TaSi7C8 (space group P3m1); PET-OMat-S (machine-learned potential); atomic volume 11.0 Å³ per atom
NaMg14Nb (space group P-6m2); DFT-PBEsol; atomic volume 22.1 Å³ per atom
2H delafossite CuInO2; DFT-r2SCAN; atomic volume 13.7 Å³ per atom [experimental value: CuInO2 (R-3m): volume 13.60 Å³/atom (diffraction)]
L12 TiPt3, biaxially strained by -0.5% in the (110) plane; DFT-PBEsol; atomic volume 14.7 Å³ per atom [experimental value: unstrained TiPt3 (Pm-3m): volume 14.80 Å³/atom (diffraction)]
WTiS4 (space group Imma); GFN1-xTB (tight binding); atomic volume 17.2 Å³ per atom
Cs2Pd2PtS4 (space group Fmmm); DFT-PBEsol; atomic volume 26.1 Å³ per atom
MnZnSe2 (space group P3m1); MACE-MPA-0 (machine-learned potential); atomic volume 24.9 Å³ per atom
InScAl2N4 (space group P-42m); DFT-PBE; atomic volume 12.8 Å³ per atom
trigonal Te (space group P3_121), biaxially strained by -1% in the (0001) plane; PET-OMat-S (machine-learned potential); atomic volume 34.8 Å³ per atom [experimental value: unstrained Te (P3121): volume 33.94 Å³/atom (diffraction)]
C54 TiSi2 (space group Fddd), +1.5% biaxial strain in the (010) plane; DFT-PBE; atomic volume 14.6 Å³ per atom [experimental value: unstrained TiSi2 (Fddd): volume 14.14 Å³/atom (diffraction)]
Ga2AlAs3 (space group Imm2); GFN1-xTB (tight binding); atomic volume 23.2 Å³ per atom
half-Heusler YNiBi; PET-OMat-S (machine-learned potential); atomic volume 22.8 Å³ per atom
2H-SnS2, biaxially strained by -0.8% in the (0001) plane; PBE+D3(BJ); atomic volume 22.3 Å³ per atom
BC8 C; DFT-PBE; atomic volume 5.6 Å³ per atom [experimental value: C (Fd-3m): volume 5.67 Å³/atom (313 K, diffraction)]
NiCu3 (space group R-3m), biaxially strained by -2% in the (0001) plane; DFT (LDA); atomic volume 10.3 Å³ per atom
Sn3As4 (space group P-43m); DFT-PBEsol; atomic volume 27.5 Å³ per atom
Hf4NbN5 (space group I4/mmm); PET-MAD-S 1.6 (machine-learned potential); atomic volume 11.5 Å³ per atom
Mg2LaNi9 (space group R-3m), biaxially strained by +0.5% in the (0001) plane; DFT-PBEsol; atomic volume 13.3 Å³ per atom
WO3 (space group Pm-3m), -3% uniaxial strain along [110]; DFT-PBE; atomic volume 13.7 Å³ per atom [experimental value: unstrained WO3 (P21/c): volume 13.24 Å³/atom (diffraction)]
MnFeNi2 (space group C2/m); MACE-MPA-0 (machine-learned potential) (remark: not the ground state); atomic volume 11.4 Å³ per atom
MoSiC2 (space group P-4m2); DFT-PBE; atomic volume 11.9 Å³ per atom
W2Mo2SeTe7 (space group Pm), -1% biaxial strain in the (001) plane; PBE+D3(BJ); atomic volume 24.0 Å³ per atom
TiS2 (space group P-3m1), biaxially strained by +1.2% in the (0001) plane; GFN1-xTB (tight binding) (remark: doubtful: it relaxed to a cell whose proportions differ from the given one's by over 8%); atomic volume 17.6 Å³ per atom [experimental value: unstrained TiS2 (P-3m1): volume 19.14 Å³/atom (diffraction)]
antifluorite Mg2Pb, biaxially strained by +1.5% in the (001) plane; EAM (force field); atomic volume 30.5 Å³ per atom [experimental value: unstrained Mg2Pb (Fm-3m): volume 26.38 Å³/atom (293 K, diffraction)]
Al (space group Fm-3m); PBE+D3; atomic volume 16.0 Å³ per atom [experimental value: volume 16.60 Å³/atom (diffraction)]
KLaNbRuO6 (space group F-43m); MACE-MPA-0 (machine-learned potential); atomic volume 12.9 Å³ per atom
K2ReF4Cl2 (space group P4/mmm); SevenNet-l3i5 (machine-learned potential); atomic volume 21.5 Å³ per atom
HFeS2 (space group Cmcm); PET-OMat-S (machine-learned potential); atomic volume 14.0 Å³ per atom
4H-Ag; SCC-DFTB (tight binding); atomic volume 19.3 Å³ per atom [experimental value: volume 18.04 Å³/atom (diffraction)]
PdHgPb4 (space group I422), -2% uniaxial deformation along [001]; DFT-PBE; atomic volume 27.0 Å³ per atom
Mo2NbN3 (space group P-6), +1.5% uniaxial deformation along [0001]; DFT-PBEsol; atomic volume 10.9 Å³ per atom
Sr2HfTiO6 (space group I4/m); SevenNet-0 (machine-learned potential); atomic volume 13.1 Å³ per atom